Calculations on BaLaAlO4 [P212121] with PBEsol ΔSCF, scaled to measurement yield an est. first 4f-to-5d transition energy of Ce(III) in absorption of 3.21 eV. With PBEsol ΔSCF, scaled to measurement, we obtain for BaCl2O6 [Fdd2] an est. first 4f-to-5d transition energy of Ce(III) in absorption of 4.50 eV. Calculations on La2Sr2O5 [Cmce] with PBEsol ΔSCF, scaled to measurement yield an est. first 4f-to-5d transition energy of Ce(III) in absorption of 2.56 eV.